DFT results

Within DFT-r2SCAN, Y6N3SeS2 (#12) is found to have an atomic volume of 18 Å3/atom. Within DFT-r2SCAN, WFeSn (#216) is found to have an atomic volume of 17 Å3/atom. Pd2PtTe2 (#72) was studied in DFT-r2SCAN, where its atomic volume equals 20 Å3/atom. Mg8PtZn2 (#12) was studied in DFT-r2SCAN, where its atomic volume equals 19 Å3/atom. Measurements on ZnO (P63mc) find a volume of 11.90 Å³/atom (293 K, diffraction). Within DFT-r2SCAN, ZnO (#160) is found to have an atomic volume of 12 Å3/atom. Within r2SCAN+rVV10, Fr2AgScCl6 (#225) is found to have an atomic volume of 28 Å3/atom. Within r2SCAN+U, LiBaPuO5 (#15) is found to have an atomic volume of 16 Å3/atom. Within DFT-r2SCAN, K4AuO4 (#87) is found to have an atomic volume of 18 Å3/atom. La3Al5S12 (Ia-3d) was studied in DFT-r2SCAN, where its atomic volume equals 22 Å3/atom. Rb2Ag2BaCl6 (#12) was studied in r2SCAN+rVV10, where its atomic volume equals 32 Å3/atom. As measured, C8H8O4W (Aea2) has a volume of 11.86 Å³/atom (200 K, diffraction). Within r2SCAN+rVV10, C8H8O4W (#41) is found to have an atomic volume of 11 Å3/atom. Fe4PdPt (#216) was studied in DFT-r2SCAN, where its atomic volume equals 13 Å3/atom. Hf3Zr3FeAl2 (#189) was studied in DFT-r2SCAN, where its atomic volume equals 20 Å3/atom. La2Rh2PdSi3 (#38) was studied in DFT-r2SCAN, where its atomic volume equals 19 Å3/atom. Within r2SCAN+rVV10, Y8SeS3 (#166) is found to have an atomic volume of 26 Å3/atom. Within DFT-r2SCAN, CmNiPb (#62) is found to have an atomic volume of 22 Å3/atom. Fe2Rh6B (Fm-3m) was studied in DFT-r2SCAN, where its atomic volume equals 13 Å3/atom. Within r2SCAN+rVV10, Fr2AgBr5 (#107) is found to have an atomic volume of 38 Å3/atom. Within r2SCAN+U, Na2CaWF8 (#47) is found to have an atomic volume of 12 Å3/atom. Within r2SCAN+rVV10, Rb4CeNp3S8 (#166) is found to have an atomic volume of 29 Å3/atom. Within DFT-r2SCAN, Ag3Ga5 (#44) is found to have an atomic volume of 18 Å3/atom. Within DFT-r2SCAN, Pb2Ga2S5 (Pbca) is found to have an atomic volume of 24 Å3/atom. Within r2SCAN+rVV10, Rb2NpBr4F2 (C2/m) is found to have an atomic volume of 30 Å3/atom. In the lab, C10H12Nd2O14 (P-1) shows a volume of 10.14 Å³/atom (291 K, diffraction). Within r2SCAN+rVV10, C10H12Nd2O14 (#2) is found to have an atomic volume of 10 Å3/atom. Within DFT-r2SCAN, Cs2HfTe3O12 (#166) is found to have an atomic volume of 15 Å3/atom. Au10Zn6Ga (#162) was studied in DFT-r2SCAN, where its atomic volume equals 16 Å3/atom. Pd9Al2Bi (#123) was studied in DFT-r2SCAN, where its atomic volume equals 15 Å3/atom. Within r2SCAN+U+rVV10, NaLi2VBr6 (R3) is found to have an atomic volume of 24 Å3/atom. UI2Br2 (C2/c) was studied in r2SCAN+rVV10, where its atomic volume equals 40 Å3/atom. Within DFT-r2SCAN, Mg3In2Ga2 (#2) is found to have an atomic volume of 22 Å3/atom. Fe2Pt3Al (#65) was studied in DFT-r2SCAN, where its atomic volume equals 14 Å3/atom. Sr3Pd4Bi4 (#71) was studied in r2SCAN+rVV10, where its atomic volume equals 27 Å3/atom.